DFT results

Mg₆NiPtPd₄ [#139], uniaxial [001] strain of +0.8% by HSE06 hybrid DFT => calculated bandgap energy 0.00 eV
ScSbO3 [R3m], on the lattice of InSbO3 by LAK => calculated bandgap energy 4.00 eV
wurtzite cadmium oxide by HSE06 hybrid DFT => calculated bandgap energy 1.10 eV; vs expt.: CdO (Fm-3m): optical gap = 2.5 eV (direct)
copper bismuth oxide (Bi₂CuO₄) [#130] by DFT (PBEsol) (remark: not the ground state) => calculated bandgap energy 0.00 eV; vs expt.: band gap = 1.72 eV (JCPDS 84-1969 phase, powder, UV-vis diffuse reflectance)
MgZnO2 [C2/m], -3% uniaxial strain along [010] by mBJ => calculated bandgap energy 4.12 eV; vs expt.: Mg0.5Zn0.5O (alloy): band gap = 4.5 eV (film, metastable solid solution)
ordered Sr₀.₅Ca₀.₅YAu₂Zn₂ [#12], +2.4% biaxial strain parallel to (001) by HSE06 hybrid DFT => calculated bandgap energy 0.00 eV
Hf₄O [#221] by MS-PBEl => calculated bandgap energy 0.00 eV
Ag₃VTe₄ [#215] by HISS => calculated bandgap energy 1.48 eV
ordered Mg₀.₂₅Cd₀.₅Zn₀.₂₅S₀.₂₅Se₀.₇₅ [#6] by HSE06 hybrid DFT => calculated bandgap energy 1.90 eV
Hf2ZrSe4Te2 [P3m1] by r2SCAN meta-GGA => calculated bandgap energy 0.00 eV
NiAl₂ [#65] by MN15-L => calculated bandgap energy 0.00 eV
ZrPdCu [#107] by HSE06 hybrid DFT => calculated bandgap energy 0.00 eV
Zr₃Sn [#63], in the Ti₃Sn lattice by HSE06 hybrid DFT => calculated bandgap energy 0.00 eV; vs expt.: unstrained Zr3Sn (A15, Pm-3n): band gap = 0 eV (a metal, no gap)
MgLaCu₂ [#194] by HISS => calculated bandgap energy 0.00 eV
magnesium nitride (Mg₃N₂) [#167], uniaxial [0001] strain of +0.5% by DD-PBE0 => calculated bandgap energy 2.38 eV; vs expt.: unstrained Mg3N2 (anti-bixbyite, Ia-3): band gap = 2.8 eV
TiWS₂Se₂ [#8] by rVV10 => calculated bandgap energy 0.00 eV